Computed values

tetragonal perovskite BaTiO₃ by GGA-PBEsol → mean atomic volume 12.7 Å^3/atom [experimental value: volume 12.81 Å³/atom (298 K, diffraction)]